At the TASK level, bismuth incorporated on the tellurium sublattice (Bi_Te) in MnTe (manganese telluride) in No. 119 (1 in 16) shows a calculated widest band gap in the vicinity of the Fermi level of 1.689 eV and a calculated energy gap between occupied and unoccupied states of 0.295 eV. Experimentally, undoped MnTe (NiAs type, P63/mmc) has a band gap of 1.27 eV.
According to DD-PBE0, gallium incorporated on the bismuth sublattice (Ga_Bi) in Bi4Si3O12 (bismuth orthosilicate) in No. 220 (1 in 8) has a calculated widest band gap in the vicinity of the Fermi level of 4.877 eV and a calculated energy gap between occupied and unoccupied states of 4.877 eV. In the lab, undoped Bi4Si3O12 (I-43d) shows an optical gap of 4.35 eV (single crystal, transmission cut-off wavelength).